Calculated properties

compound	space group	theory	result	observed
GeO8Th3	P4/nbm	HSE06	theoretical E_g (direct) 6.07 eV; density 9.16 g/cm³; E_hull (compound itself excluded from the hull) 24 meV/atom	-
ordered K1.5Na1.5Bi	P-3m1	r2SCAN+rVV10	theoretical E_g (direct) 0.35 eV	-
Ag2O3Pd	P6_3cm	HSE06	theoretical E_g (direct) 1.60 eV	-
InO6Sb3	P2_1	HSE06	theoretical E_g (direct) 2.76 eV	-
BaCaCeO4	Pmc2_1	r2SCAN	theoretical E_g (direct) 2.56 eV	-
Al2BeN4Si	I-4	HSE06	theoretical E_g (direct) 4.68 eV; density 3.28 g/cm³; E_hull (compound itself excluded from the hull) 41 meV/atom	-
Bi8O28Ti5Zr3	P1	HSE06	theoretical E_g (direct) 4.08 eV; theoretical E_g^SOC 3.76 eV; density 7.24 g/cm³; E_hull (compound itself excluded from the hull) 27 meV/atom	-
LaMgO5Ta	P4/nmm	HSE06	theoretical E_g (direct) 4.54 eV; theoretical E_g^SOC 4.52 eV	-
Na3As-type sodium phosphide	-	r2SCANh	theoretical E_g (direct) 1.38 eV; density 1.80 g/cm³	density = 1.74 g/cm³ (hexagonal, calculated density)
SrTeO3	Pbcn	HSE06	theoretical E_g (direct) 4.60 eV; density 4.45 g/cm³; E_hull (compound itself excluded from the hull) 14 meV/atom	SrTeO3 (phase not stated): density = 4.82 g/cm³
NbO4Ti	P-1	r2SCAN+U	theoretical E_g (direct) 1.20 eV	-
CaFe2O4-type strontium yttrium oxide	-	HSE06	theoretical E_g (direct) 5.30 eV	band gap = 6.1 eV (vacuum-ultraviolet reflectance)
NiO3Pt	R3c	HSE06	theoretical E_g (direct) 2.67 eV; density 9.74 g/cm³; E_hull (compound itself excluded from the hull) 29 meV/atom	-
Cs4Pb3Sn	P-43n	r2SCANh	theoretical E_g (direct) 1.49 eV; density 5.20 g/cm³	-
AgPN2	I-42d	HSE06	theoretical E_g (direct) 4.17 eV; theoretical E_g^SOC 3.31 eV; density 6.30 g/cm³; E_hull (compound itself excluded from the hull) 144 meV/atom	-
GaLaO9Sr2V2	C2	r2SCANh	theoretical E_g (direct) 1.46 eV; density 6.06 g/cm³; E_hull (compound itself excluded from the hull) 32 meV/atom	-
B2Cs2O12RbTa3	Amm2	HSE06	theoretical E_g (direct) 4.43 eV; theoretical E_g^SOC 4.16 eV	-
AgAsGa2S2	P-4m2	HSE06	theoretical E_g (direct) 1.26 eV; theoretical E_g^SOC 1.20 eV; density 4.81 g/cm³; E_hull (compound itself excluded from the hull) 38 meV/atom	-
Ga2S3 (gallium(III) sulfide)	Cmc2_1	r2SCAN	theoretical E_g (direct) 2.74 eV	Ga2S3 (Cc): band gap = 3.2 eV
Bi2NbRb7Sb2	P2_1	r2SCANh	theoretical E_g (direct) 1.50 eV; density 4.23 g/cm³; E_hull (compound itself excluded from the hull) 23 meV/atom	-
O7PbTi3	P2_1/m	HSE06	theoretical E_g (direct) 4.66 eV; density 4.79 g/cm³; E_hull (compound itself excluded from the hull) 41 meV/atom	density = 5790 kg/m³ (monoclinic)
CuIrLiRhSn2Zr2	R3m	HSE06	theoretical E_g (direct) 0.83 eV	-
RuTeTi	F-43m	r2SCAN+rVV10	theoretical E_g (direct) 1.72 eV	-
Al6Cu5LiP20Se4Si11	P1	HSE06	theoretical E_g (direct) 2.12 eV; theoretical E_g^SOC 2.00 eV; density 3.18 g/cm³; E_hull (compound itself excluded from the hull) 39 meV/atom	-